DFT results

Calculations on the (01-12) surface of Ag24SeS7F8 in R3 with r2SCAN meta-GGA yield a specific surface energy of 0.4 J/m2.
With HSE06 hybrid DFT, we obtain for GaOF in Cmmm a calculated band gap of 4.6 eV.
Calculations on La₂Rh₂Au in Cmmm with r2SCAN meta-GGA yield an E_ad of O using r²SCAN of -1.265 eV, an energy of adsorption of OOH (r²SCAN meta-GGA) of 2.06 eV and a r²SCAN adsorption energy difference ΔE_O − ΔE_OOH of -3.32 eV.
Calculations on Np₂Ni₃Si in P6₃/mmc with r2SCAN meta-GGA yield a density of 12.38 g/cm³, a ΔE vs. competing phases of -18 meV/atom, an atomization energy per atom of 5.06 eV/atom and a DOS(E_F) of 1.01 per eV per atom.
Calculations on the (111) surface of PbCd2O4 in Pbam with r2SCAN meta-GGA yield an ionization energy of 6.2 eV.
With r2SCAN meta-GGA, we obtain for YNiAl₂ (041) in Cmcm (spin-paired calculation) a specific surface energy of 1.6 J/m2.
Calculations on cubic lanthanum aluminate in Pm3̄m with HSE06 hybrid DFT yield an ε_inf of 4.22, a lowest zone-centre optical mode frequency of 148 cm⁻¹ and a wavenumber of the highest vibrational mode at the Brillouin zone center with TO–LO splitting of 756 cm⁻¹. When LaAlO3 (perovskite, R-3c) is measured, the electronic permittivity is 4.51 (single crystal, FTIR reflectivity with factorized TO-LO fit).
Calculations on Rb6AlSb3 in P21/m with DD-r2SCANH with spin-orbit coupling yield a calculated band gap of 1.4 eV.
Calculations on Cu in an interstitial position (Cuᵢ) in Ca₄GeN₄ in P2₁/c with r2SCAN, against HSE06's band edges yield a donor transition level below the conduction band minimum of 0.31 eV, a defect acceptor level above the valence band edge of 2.15 eV and a distance of the deepest charge transition level from the closer band edge of 0.31 eV.
Calculations on the (001) surface of ZrNiIr in Imma (no spin) with r2SCAN meta-GGA yield a specific surface energy of 2.3 J/m2.
With DD-r2SCANH with spin-orbit coupling, we obtain for Cd₅TeSe₄ in I4̄m2 a difference between the lowest direct and fundamental band gaps (E_dir − E_g) in DD-r2SCANH of 0.00 eV.
With r2SCAN meta-GGA, we obtain for Ni₃IrSi₄ in Pm a mean atomic volume of 13 Å3/atom.